When the (110) surface of CoNi (P4/mmm) (6.9 Å film) is calculated with LDA (VWN), the net spin moment is 1.16 μ_B/atom.
When O3-type sodium chromium disulfide(11$\bar{2}$0) surface (R$\bar{3}$m) (8.8 Å film) is calculated with BLYP, the net spin moment is 0.75 μ_B/atom.
When CuFeOSe (P3m1) is calculated with DFT (PBE) (remark: not the ground state), the net spin moment is 1.08 μ_B/atom.
We ran DFT (PBE) on cobalt(001) surface (Fm$\bar{3}$m) (8.7 Å film) and found that its net spin moment is 1.69 μ_B/atom.
When Ru$_3$Ga(0001) surface (P6$_3$/mmc) (4.4 Å film) is calculated with BLYP, the net spin moment is 0.00 μ_B/atom.
We ran DFT-LDA on FeCoNi (P3m1) and found that its net spin moment is 1.40 μ_B/atom. When Fe0.3333Co0.3333Ni0.3333 (alloy, Fm-3m) is measured, the saturation moment per atom is 1.7 μB (5 K, SQUID magnetometry).
When Zn$_2$CoGaN (P4/mmm) is calculated with DFT (PBE), the net spin moment is 0.09 μ_B/atom.
When CoAg (P$\bar{6}$m2) is calculated with RPBE, the net spin moment is 0.88 μ_B/atom.
When a (0001)-oriented slab of cerium(III) oxide (about 12 Å thick, with Se for the outermost O) is calculated with r2SCAN meta-GGA, the net spin moment is 0.40 μ_B/atom.
We ran DFT (PBEsol) on bcc iron(110) surface (Im$\bar{3}$m) (4.0 Å film) and found that its net spin moment is 2.65 μ_B/atom.
When Fe$_2$Co$_3$NiO$_8$ (R$\bar{3}$m) is calculated with DFT (PBEsol) (remark: doubtful), the net spin moment is 0.50 μ_B/atom.
When Ta2VMn3Sn2 (Amm2) is calculated with DFT (PBEsol), the net spin moment is 0.59 μ_B/atom.
When CrZrN2 (P4/mmm) is calculated with DFT (PBEsol), the net spin moment is 0.72 μ_B/atom.
When a (0001) film of Fe3Co2 (about 8 Å thick ({111} on the underlying cubic axes), with Ni for the outermost Co) is calculated with DFT (PBEsol), the net spin moment is 2.09 μ_B/atom.
When VGaSb(0001) surface (P3$_1$12) (4.6 Å film) is calculated with DFT (PBEsol), the net spin moment is 0.00 μ_B/atom.
We ran DFT (PBE) on a (11$\bar{2}$0)-oriented slab of CoFe (about 9 Å thick, with Mo for the outermost Fe) (remark: doubtful) and found that its net spin moment is 1.12 μ_B/atom.
When MnAuZn$_2$(110) surface (P4/mmm) (3.9 Å film) is calculated with DFT-LDA, the net spin moment is 0.92 μ_B/atom.
When LiCo3Fe3SiGe3 (R3m) is calculated with DFT (PBE), the net spin moment is 0.54 μ_B/atom.
We ran DFT (PBE) on PdNi(001) surface (Pmmn) (16.2 Å film) and found that its net spin moment is 0.56 μ_B/atom.
When HfNb$_2$VO$_8$ (Pmmm) is calculated with DFT (PBEsol), the net spin moment is 0.20 μ_B/atom.
When the (100) surface of Fe2CoNi (I-4m2) (7.0 Å film) is calculated with DFT (PBE), the net spin moment is 2.02 μ_B/atom.
When La$_2$ScFeO$_6$(11$\bar{2}$0) surface (P$\bar{6}$m2) (7.6 Å film) is calculated with r²SCAN+rVV10 (remark: not the ground state), the net spin moment is 0.40 μ_B/atom.
When diiron arsenide(100) surface (P4/nmm) (5.4 Å film) is calculated with WC, the net spin moment is 1.49 μ_B/atom.
We ran revPBE on FeCo$_3$(11$\bar{2}$0) surface (P$\bar{6}$m2) (3.7 Å film) and found that its net spin moment is 2.08 μ_B/atom.
When the (110) surface of YCu2Er (Fm-3m) (4.8 Å film) is calculated with DFT (PBEsol), the net spin moment is 0.60 μ_B/atom.
We ran r2SCAN meta-GGA on the (110) surface of TiCo (Pm-3m) (10.4 Å film) (remark: doubtful) and found that its net spin moment is 0.22 μ_B/atom.
When MnPdTe$_2$(10$\bar{1}$0) surface (P$\bar{3}$m1) (7.1 Å film) is calculated with DFT (PBEsol), the net spin moment is 0.94 μ_B/atom.
We ran DFT (PBEsol) on MnFePt$_6$ (Fm$\bar{3}$m) (remark: not the ground state) and found that its net spin moment is 1.08 μ_B/atom.
When a (001)-oriented slab of cobalt aluminide (about 12 Å thick (on the ordered crystal's own axes), with Ag for the outermost Al) is calculated with r2SCAN meta-GGA, the net spin moment is 0.60 μ_B/atom.
When CoPdNi (P3m1) is calculated with DFT (PBE), the net spin moment is 0.91 μ_B/atom.
We ran HSE06 hybrid DFT on Li4MnFe3As4O16 (Pm) (remark: not the ground state) and found that its net spin moment is 0.61 μ_B/atom.
When Hf3Co3Ge2Si (P-6) is calculated with DFT (PBEsol) (remark: doubtful), the net spin moment is 0.04 μ_B/atom.